DFT results

crystal	symmetry	functional	result	measured
CeVO4	I4_1/amd, tetragonal	revPBE	lattice constant a 7.469 Å; lattice constant c 6.501 Å	a = 7.4, c = 6.497 Å (diffraction)
zincblende CdTe	-	revPBE	lattice constant a 6.691 Å	a = 6.48 Å (β, cubic)
alpha-LiIO3	-	DFT (LDA)	lattice constant a 5.317 Å; lattice constant c 4.899 Å	a = 5.48, c = 5.17 Å (E2_3)
Ta	Im-3m	optB88-vdW	lattice constant a 3.309 Å	a = 3.31 Å (bcc)
TbVO4	I4_1/amd, tetragonal	HSE06+D3	lattice constant a 7.100 Å; lattice constant c 6.246 Å	a = 7.179, c = 6.324 Å (zircon)
cubic PrH2	-	DFT-PBEsol	lattice constant a 5.495 Å	a = 5.515 Å (face-centred cubic)
orthorhombic MoO3	-	optB88-vdW	lattice constant a 14.149 Å; lattice constant b 3.706 Å; lattice constant c 3.918 Å	a = 13.864, b = 3.698, c = 3.958 Å (powder X-ray diffraction, on the paper's own axes)
WB4	P6_3/mmc, hexagonal	r²SCANh	lattice constant a 2.945 Å; lattice constant c 10.931 Å	-
wurtz-stannite Li2CdGeS4	-	vdW-DF-cx	lattice constant a 7.742 Å; lattice constant b 6.845 Å; lattice constant c 6.394 Å	a = 7.737, b = 6.85, c = 6.369 Å (296 K, diffraction, on the paper's own axes)
AuCu3-type YPt3	-	r²SCAN+rVV10	lattice constant a 4.079 Å	a = 4.075 Å (ordered Cu3Au type)
1T-ZrSe2	-	LAK	lattice constant a 3.862 Å; lattice constant c 6.422 Å	a = 3.79, c = 6.18 Å (CdI2 type)
yellow-phase CsSnI3	-	r²SCAN+D3	lattice constant a 10.462 Å; lattice constant b 4.730 Å; lattice constant c 17.782 Å	a = 10.35, b = 4.763, c = 17.684 Å (300 K, diffraction, on the paper's own axes)